| compound | symmetry | system | functional | cell volume per atom [Å³ per atom] | experiment |
|---|---|---|---|---|---|
| trigonal Ga2AlAs3 | #156 | - | PBEsol | 23 | - |
| WNi3Pd | Cm | - | r²SCAN | 12 | - |
| hexagonal La2O3 | - | - | LDA | 16 | La2O3 (Ia-3): volume 18.62 Å³/atom (diffraction) |
| monoclinic Rb2HfCl2I4 | #12 | uniaxial strain ε = +1% along [100] | PBEsol | 37 | - |